Computed values

We ran an optimally tuned hybrid with spin-orbit coupling on Li2Ga3AlAs2Te4 (Cm) and found that its calculated energy band gap is 1.75 eV.

When CsAg2As (I4_1/amd) is calculated with HSE06+D3, the calculated energy band gap is 1.33 eV.

When Sr2CaMoO6 (P21/c) is calculated with DFT-r2SCAN, the calculated energy band gap is 2.77 eV. When it is measured, the optical gap is 2.7 eV (at room temperature, from the onset of optical absorption).

When L12 AgAu3 (Pm-3m) is calculated with DFT-r2SCAN, the calculated energy band gap is 0.00 eV.